HSE06 run on Zn6S2Te3Se (P1) finished: cell volume per atom = 24.7 Å^3/atom
PBEsol+DMFT run on NiPd2Fe (P4/mmm), -1% biaxial strain in the (001) plane finished: largest screened d-shell local moment in the paramagnetic phase = 2.863 μ_B, largest instantaneous d-shell magnetic moment = 2.994 μ_B
PET-MAD-S 1.6+D3(BJ) (machine-learned potential) run on YClAt2 (R3m) finished: elastic modulus C11 = 39.09 GPa, elastic modulus C12 = 44.67 GPa, elastic modulus C13 = 5.65 GPa, elastic modulus C33 = 17.07 GPa, elastic modulus C44 = 5.79 GPa
SCAN+rVV10 run on Ag2TiBr6 (R-3) (remark: doubtful: it includes the strain energy of another functional's geometry) finished: enthalpy of formation = -1.07 eV atom⁻¹
PBEsol run on Rh (Fm-3m) finished: DOS within ~0.2 eV of EF = 1.272 states/eV per atom, average Fermi velocity = 6.213 10⁵ m/s, shear modulus (VRH average) = 175.4 GPa, E_VRH = 439.7 GPa, elastic modulus C11 = 471.6 GPa, elastic modulus C12 = 209.6 GPa [measured: shear modulus = 153 GPa, Young's modulus = 386.4 GPa (298 K), C11 = 412.6 GPa (single crystal, 300 K), C12 = 194 GPa (fcc, 300 K)]
SevenNet-0 (machine-learned potential) run on BAl2P2As (P3m1) finished: elastic modulus C44 = 32.67 GPa, polycrystalline Poisson's ratio ν (Hill average) = 0.318, empirical-model Hv = 5.425 GPa, isotropic aggregate VP = 6.714 km s⁻¹, transverse wave speed cT in a polycrystalline solid = 3.466 km s⁻¹, Debye characteristic temperature from elastic data = 435.6 K
PET-OMat-S (machine-learned potential) run on Mn3Pt5 (P2/m), +1% (001) biaxial strain finished: energy difference ΔE with respect to the unstrained lattice = 2.609 meV per atom, average of the two in-plane principal stresses (tension taken as positive) = 2.858 GPa
PBEsol run on CuPt-ordered InAs0.5Sb0.5 (R3m) finished: cell volume per atom = 31.4 Å^3/atom
DD-RSH-CAM run on C9H7P3 (P-1), +2% biaxial strain parallel to (001), zero out-of-plane strain finished: theoretical bandgap = 2.86 eV
r2SCAN run on full-Heusler Co2FeAl finished: DOS within ~0.2 eV of EF = 0.281 states/eV per atom, average Fermi velocity = 6.043 10⁵ m/s, spin polarization P close to the Fermi level = 31.48 %, largest on-site spin moment = 2.947 μ_B, element-resolved orbital moment for the most magnetic element = 0.037 μ_B [measured: CoFe0.5Al0.5 (Pm-3m): ordered moment = 2.68 μB (film, 10 nm, for Fe, 300 K, XMCD sum rules)]
r2SCAN run on Ba6Au3Sb2As (C2/m), C2/m order finished: theoretical bandgap = 0.89 eV
vdW-DF-cx run on Mn2Pd4InSn (R-3m), AFM, alternating (0001) planes finished: net magnetization = 0.00 μB per atom
r2SCAN run on PbSrTi2O6 (I-42m), at a pressure of 4 GPa finished: theoretical direct gap Eg,dir = 2.345 eV
HSE06 run on LiScSe2 (P3m1) finished: theoretical bandgap = 2.39 eV
PBEsol run on NaSbS2 (C2/m) (remark: doubtful: the gap is so narrow that the bands may be inverted) finished: hole effective mass (harmonic mean over directions) = 0.049 m_e
PBEsol+SOC run on CsCl-type CoSi (Pm-3m), -1% uniaxial deformation along [111] finished: net magnetization = 0.24 μB per atom